DFT results

LC-ωPBE gives Ag2CdGeS3Se (Cm, #8) a calculated E_g of 6.2 eV.
DFT-r2SCAN predicts that LaInSe2 (Pmn21, #31) has a heat of formation of -1.6 eV/atom.
HSE06+D3 predicts that Br3F (Cmc21, #36) (pressure: 4 GPa) (remark: without LO-TO splitting) has a maximum zone-center phonon frequency (no LO-TO splitting) of 467 1/cm.
DFT-HSE06 predicts that MgCdZn2O4 (Cmmm, #65) (shear strain of +1.5% between the [010] and [001] directions) has a calculated minimum direct band gap of 2.522 eV, a ΔE vs. the undeformed cell of 0.443 meV/atom and a shear stress σ_s of 0.893 GPa.
rev-vdW-DF2 predicts that SiP (R3m, #160) (ε_[1-100] = +3%, uniaxial) has a calculated E_g of 0.0 eV. In experiments on unstrained SiP (Cmc21), the band gap is 1.71 eV.
r2SCAN+SOC gives BaSi2 (P63/mmc) (on the lattice of SrSi2) a calculated E_g of 0.0 eV. Measurements on unstrained BaSi2 (phase not stated) find a band gap of 1.3 eV (indirect, approximate).
DFT-r2SCAN gives BaCd2O3 (P-3m1, #164) (in the unit cell of SrCd2O3) a mean nearest-neighbour distance of 2.397 angstrom and a mean distance between the barium site and the 6 closest atoms of 2.589 angstrom.
PBEsol+D3 gives Rb3K3Hg3Te2Se (Imm2, #44) (remark: doubtful: it includes the strain energy of another functional's geometry) a heat of formation of -0.7 eV/atom.
DFT-r2SCAN gives Nb2Ni (I4/mcm, #140) a volume of 16 Å³ per atom.
DFT-PBEsol predicts that Co4HfGa3 (Im-3m, #229) has a bulk modulus K of 187 GPa.
DFT-PBEsol gives MgTl2SiS4 (I-42m, #121) a stiffness matrix element C13 of 18.48 GPa, a stiffness matrix element C33 of 101.7 GPa, a stiffness matrix element C44 of 3.77 GPa and a VRH Poisson's ratio of 0.369.
DFT-PBEsol predicts that CsKRb2Na4Te4 (I4mm, #107) has a volume of 37 Å³ per atom.
DFT (LDA) gives rhombohedral Bi2Te3 (R-3m) (remark: without LO-TO splitting) a maximum zone-center phonon frequency (no LO-TO splitting) of 141 1/cm. Measurements on it find a highest zone-centre phonon of 134 cm⁻¹ (tetradymite, Raman spectroscopy).
DFT-PBEsol gives Ca4BiTeSBr (I-4m2, #119) (remark: doubtful) a mean electronic dielectric constant ε_∞ of 7.358 and an orientationally averaged refractive index in the long-wavelength limit of 2.713.
DFT-r2SCAN predicts that Zn2TiO4 (Fd-3m, #227) has a calculated E_g of 3.8 eV. In experiments on it, the optical gap is 3.44 eV (cubic inverse spinel, direct Tauc plot, phase assigned within multiphase powder, diffuse reflectance Tauc plot).
DFT-HSE06 predicts that CoIr3Sb4Te4 (R3, #146) (+2.4% equibiaxial strain in (0001), other strain components zero) (remark: without LO-TO splitting) has a maximum zone-center phonon frequency (no LO-TO splitting) of 229 1/cm.
r2SCAN+D4 predicts that Zn6Te5O (Pm, #6) has a calculated E_g of 0.0 eV.
DFT-PBEsol predicts that SrTi2N3 (Immm, #71) (remark: without LO-TO splitting) has a maximum zone-center phonon frequency (no LO-TO splitting) of 625 1/cm.
DFT-r2SCAN predicts that BaAuZn2 (R-3m, #166) has a mass per unit volume of 7.707 g/cc, a mean nearest-neighbour distance of 2.809 angstrom, a length of lattice vector a of 4.484 angstrom, a unit-cell parameter c of 17.27 angstrom and a mean distance between the gold site and the 6 closest atoms of 2.630 angstrom.
DFT-r2SCAN gives InGa2Se2 (R3m, #160) a frequency of the lowest Γ-point optical mode (negative values denote imaginary frequencies) of 62.30 1/cm.
PET-MAD-S 1.6 (machine-learned potential) gives Zn3Te2O (Cmc21, #36) a bulk modulus K of 70 GPa.
DFT-r2SCAN predicts that TiWCu (P4/nmm) has a volume of 15 Å³ per atom.
PET-OMat-S (machine-learned potential) predicts that L12 Pd3Sn (Pm-3m) (+3.6% biaxial strain in the (001) plane) has a volume of 17 Å³ per atom. When unstrained Pd3Sn (Pm-3m) is measured, the volume is 15.61 Å³/atom (diffraction).
HISS gives Au (ε_[001] = -1.5%, uniaxial) a density of states within about 0.2 eV of the Fermi energy of 0.221 states/eV per atom, a mean Fermi velocity ⟨v_F⟩ of 17.30 10⁵ m/s, a ΔE vs. the undeformed cell of 0.810 meV/atom and a σ (uniaxial, tension positive) of -0.694 GPa.
DFT-r2SCAN gives Hf2V2CN3 (Cmmm) an electron-phonon coupling parameter of 0.617 and an electronic mean free path ℓ at 300 K of 3.330 nm.
OFR2 gives InAl3PSb3 (R3m) a heat of formation of -0.3 eV/atom.
DFT-HSE06 predicts that L12 Fe3Ge (-3% strain along [111], no Poisson relaxation) has a density of states within about 0.2 eV of the Fermi energy of 0.305 states/eV per atom, a spin polarisation of the electronic states near the Fermi level of -20.75 %, a max. atomic spin moment m_s of 3.003 Bohr magnetons and a σ (uniaxial, tension positive) of -9.618 GPa. As measured, unstrained Fe3Ge (Pm-3m) has an ordered moment of 2.2 μB (for Fe, magnetization and Mossbauer spectroscopy).
DFT-r2SCAN gives B2NP (I-42d, #122) (ε_[100] = -1%, uniaxial) (remark: without LO-TO splitting) a maximum zone-center phonon frequency (no LO-TO splitting) of 940 1/cm.
DFT-r2SCAN gives In2Ga3Al2Sb7 (R3m) a frequency of the lowest Γ-point optical mode (negative values denote imaginary frequencies) of 24.89 1/cm, a κ_l,avg (300 K) of 12.34 W/m·K, a lattice thermal conductivity κ_⊥ (normal to c) at 300 K of 14.39 W/m·K, a c-axis lattice thermal conductivity at 300 K of 8.252 W/m·K and a mean phonon thermal conductivity κ_ph at 300 K, excluding phonon-isotope scattering of 12.51 W/m·K.
DFT-HSE06 gives Cd2La3In (P4/mmm, #123) (remark: doubtful: it includes the strain energy of another functional's geometry) a heat of formation of -0.5 eV/atom.
DFT-PBEsol gives B5P2AsBi2 (C2, #5) a transverse wave speed c_T in a polycrystalline solid of 3.976 km/s and a Debye temperature from elastic wave velocities of 529.6 K.
DFT-HSE06 predicts that CdAl4Sb4Te (R3m, #160) has a calculated E_g of 1.8 eV.